Calculated properties

SevenNet-0 (machine-learned potential) predicts that Ag2 Au1 In1 O2 (P2$_{1}$/m) has a VRH shear modulus G of 6.51 GPa, an E$_{Hill}$ of 18.66 GPa and a Γ-point frequency of the computational cell's topmost phonon branch of 576.4 cm^-1.
LDA gives rutile-type zirconium oxide (remark: doubtful: it includes the strain energy of another functional's geometry) a formation energy from the elements of -3.77 eV/atom. In experiments on ZrO2 (baddeleyite, P21/c), the formation enthalpy is -1100.6 kJ/mol (298 K).
GGA-PBE predicts that a gallium substitutional on germanium (GaGe) in Ge1 Si2 (P$\bar{3}$m1) (1 in every 8 substituted) has an energy of substitution of 0.48 eV.
HSE predicts that a cadmium substitutional on sodium (CdNa) in N3 Na1 Si2 (Cmc2$_{1}$) (dopant: Cd, 25%) has a calculated largest eigenvalue gap in the neighborhood of the Fermi level of 2.986 eV and a calculated HOMO-LUMO energy gap ΔE$_{HL}$ of 0.000 eV.
vdW-DF predicts that a two-dimensional structure of tungsten(IV) sulfide (P6$_{3}$/mmc) (layer count 3) has an E$_{vac}$ − E$_{CBM}$ of 4.31 eV. Experiment gives WS2 (R3m) an electron affinity of 3.62 eV (film, 1 layer, inverse photoemission with UPS).
GGA-PBEsol predicts that the ordered W$_{0.2}$Mo$_{0.8}$ (010) surface (Fmmm) (slab thickness = 8.9 Å) has a calculated band gap of 0.00 eV.
GGA-PBEsol predicts that B2 WMo (Pm-3m) has a volume of 15.5 Å³ per atom.
r²SCAN gives the L12 Fe$_{3}$Pt (111) surface (Pm$\bar{3}$m) (slab thickness = 6.4 Å) a near-Fermi-level density of states (DOS, window half-width ≈ 0.2 eV) of 1.051 states/eV per atom, a spin polarisation near the Fermi level of -83.85 % and a maximum local spin moment of 3.067 Bohr magnetons.
r²SCAN gives Ge2 S1 Se2 Sn1 (P3m1) a calculated largest eigenvalue gap in the neighborhood of the Fermi level of 0.238 eV and a calculated HOMO-LUMO energy gap ΔE$_{HL}$ of 0.238 eV.
TPSS predicts that a selenium substitutional on antimony (SeSb) (site 2 of 4) in Ga6 In1 Sb7 (Imm2) (dopant: Se, 14.3%) (remark: doubtful) has a total spin magnetic moment of the cell of 0.012 Bohr magnetons and a maximum local spin moment of 0.003 Bohr magnetons.
GGA-PBE gives the Co1 Ni1 Si4 (11$\bar{2}$0) surface (R$\bar{3}$m) (slab thickness = 3.8 Å) an average nearest-neighbor distance of 2.299 angstrom, a height difference between the highest and lowest nuclei in the film of 2.104 angstrom and a shortest interatomic distance d$_{min}$ of 2.285 angstrom.
MACE-MPA-0 (machine-learned potential) gives the ordered AlP$_{0.5}$As$_{0.5}$ (11$\bar{2}$0) surface (R3m) (slab thickness = 3.9 Å) an E$_{surf}$ of 0.66 J/m².
LDA gives the B1 Be1 Ti1 (11$\bar{2}$0) surface (P$\bar{6}$m2) (slab thickness = 4.9 Å) a near-Fermi-level density of states (DOS, window half-width ≈ 0.2 eV) of 0.699 states/eV per atom.
rev-vdW-DF2 predicts that an iodine substitutional on sulfur (IS) (next to 3 Ta) in Mo1 S4 Ta1 (P$\bar{6}$m2) (1 in every 16 substituted) has a near-Fermi-level density of states (DOS, window half-width ≈ 0.4 eV) of 0.251 states/eV per atom.
GGA-PBEsol predicts that ordered PdSi$_{0.75}$Ge$_{0.25}$ (Pm) has an average nearest-neighbor distance around Ge (CN = 8) of 2.620 angstrom and an average nearest-neighbor distance around Si (CN = 8) of 2.583 angstrom.
GGA-PBE predicts that Bi1 Nb6 Sb1 (Pm$\bar{3}$) has a volume of 19.0 Å³ per atom.